Q: What does MACE-MPA-0 (machine-learned potential) give for tetragonal Ba₂ZrSnO₆ (No. 123) (uniaxially strained by +1% along [110])?
A: The atomic volume is 15.1 Å³ per atom.

Task: estimate the EAM (force field) result for FeCo3 (Pmmm).
Answer: atomic volume 11.2 Å³ per atom

Task: estimate the PET-MAD-S 1.6+D3(BJ) (machine-learned potential) result for chalcopyrite CdGeP₂ (No. 122) (uniaxially strained by +1.5% along [100]).
Answer: atomic volume 22.2 Å³ per atom
Experiment gives unstrained CdGeP2 (I-42d) a volume of 22.15 Å³/atom (diffraction).

Q: What does PBE give for TiVCSn (P3m1)?
A: The atomic volume is 17.3 Å³ per atom.

Task: estimate the PBE result for rhombohedral AgScPBr (No. 160).
Answer: atomic volume 24.3 Å³ per atom

Q: What does MACE-MPA-0 (machine-learned potential) give for cubic BaSrRu₂O₆ (No. 225)?
A: The atomic volume is 13.0 Å³ per atom.

Task: estimate the PBE+U result for SnNiBO4 (Cmce).
Answer: atomic volume 11.5 Å³ per atom

Q: What does r2SCAN give for InBP2 (P3m1)?
A: The atomic volume is 18.2 Å³ per atom.

Q: What does PBEsol give for cubic RuCoAl₂ (No. 225)?
A: The atomic volume is 12.3 Å³ per atom.

Q: What does PET-OMAD-S (machine-learned potential) give for monoclinic Cd₆HgSeTe₆ (No. 8)?
A: The atomic volume is 33.4 Å³ per atom.

Task: estimate the PBE result for Nb3TiO8 (C2/m) (-4.5% biaxial strain in the (001) plane).
Answer: atomic volume 11.2 Å³ per atom

Task: estimate the LDA result for cubic CoGe (No. 216).
Answer: atomic volume 16.9 Å³ per atom